Computed values

| crystal | space group | case | method | remark | result | experiment |
|---|---|---|---|---|---|---|
| AgSn4Se5 | I4/m, #87 | - | BLYP | - | density of states within about 0.2 eV of the Fermi level 0.340 states/eV per atom | - |
| Li2NiO2 | P-3m1 | - | N12 | - | net magnetic moment 0.40 μB/atom | - |
| Sr2CaMg3 | P4/mmm, #123 | - | DFT-HSE06 | doubtful: it includes the strain energy of another functional's geometry | formation energy -0.06 eV/atom | - |
| Y8NSe3S3 | R-3m | - | DFT-PBEsol | - | density of states within about 0.4 eV of the Fermi level 0.392 states/eV per atom | - |
| ScVO4 (010) | P2/c, #13 | slab thickness = 15.6 Å | DFT-HSE06 | - | theoretical smallest direct gap 3.836 eV | bulk ScVO4 (I41/amd): optical gap = 3.49 eV (77 K, lowest band of the luminescence excitation spectrum) |
| K2TiSnO6 | P4mm | Pb substituting for Sn, 1 in 4 | DFT-HSE06 | - | density of states within about 0.4 eV of the Fermi level 0.089 states/eV per atom; spin polarisation near the Fermi level -90.42 %; net spin moment of the cell 8 μB; largest spin moment on one atom 0.549 μB | - |
| LaCoPO (100) | P4/nmm, #129 | slab thickness = 7.8 Å | DFT-HSE06 | doubtful: a missing or small moment may come from starting with too little spin, or none | largest spin moment on one atom 0.000 μB | - |
| Y2AuZn (110) | Fm-3m, #225 | slab thickness = 10.0 Å | DFT-r2SCAN | - | density of states within about 0.2 eV of the Fermi level 0.640 states/eV per atom | - |
| Ba2V2O7 | C2/m | (110) surface, 6.2 Å film | DFT-HSE06 | - | mean distance to the nearest neighbour 1.837 Å; distance between the film's outermost nuclei 4.522 Å; shortest distance between two atoms 1.655 Å | - |
| Rb4Mg4Bi3As | I4mm, #107 | - | SCAN+rVV10 | doubtful: it includes the strain energy of another functional's geometry | energy of mixing from RbMgAs and RbMgBi in the P4/nmm structure 14.39 meV/atom | - |
| Mg2Sc2MnS6 | C2/m | (110) surface, 10.4 Å film | DFT-PBEsol | - | ionization energy 4.80 eV | - |
| Ba3SrSi8 | P-3m1, #164 | - | WC | - | density of states within about 0.4 eV of the Fermi level 0.297 states/eV per atom | - |